Calculated properties

HSE predicts that LaMgNi2Zn2 [P-3m1] has a min. optical phonon freq. at Γ (imag. as negative) of 70.36 cm^-1.
MACE-MPA-0 (machine-learned potential) predicts that EuMg2Au [Cmcm] has a volume of 25.0 A^3/atom.
GGA-PBEsol gives BaInGe [C2/m] (remark: doubtful) an electron-phonon mass enhancement parameter λ of 0.179 and an electronic mean free path ℓ at room temperature of 16.10 nm.
HSE predicts that ordered AgBTe0.5SSe0.5 [C2] (biaxial ε_∥ = +1.2%, (001) plane) has a calculated E_g^dir of 2.306 eV.
HISS gives C2MgPTi4 [P-6m2] a volume of 13.8 A^3/atom.
HSE gives CdGeS4Tl2 [I-42m] a volume of 25.6 A^3/atom.
HSE gives MgPt2In [P4/mmm] a density of electronic states g(E) within roughly 0.2 eV on either side of the Fermi level of 0.221 states/eV per atom, a VRH shear modulus G of 64.62 GPa, a VRH Young's modulus of 169.9 GPa, a c11 of 213.3 GPa, a c12 of 110.3 GPa and a c13 of 126.0 GPa.
MACE-MPA-0 (machine-learned potential) gives AuPd2Zn [Cmmm] a volume of 15.6 A^3/atom.
optB88-vdW predicts that SnTa2 [I4/mmm] has a volume of 19.3 A^3/atom.
GGA-PBEsol predicts that Ag5Pt [P-62m] has a c33 of 233.5 GPa, a c44 of 34.30 GPa, a direction-averaged Drude plasma frequency of 6.910 eV, an in-plane Drude plasma frequency of 7.019 eV, an unscreened plasma frequency along c of 6.685 eV and an orientation-averaged ρλ product of 10.31 10⁻¹⁶ Ω m².
MACE-MPA-0 (machine-learned potential) gives Ca4BiTe2Br [I4/mmm] (remark: without LO-TO splitting) a highest Γ-point phonon frequency of 167 cm^-1.
As measured, HgS (P3121) has a highest zone-centre phonon of 342 cm⁻¹ (Raman and infrared spectroscopy). r²SCAN predicts that NaCl-type HgS (remark: without LO-TO splitting) has a highest Γ-point phonon frequency of 125 cm^-1.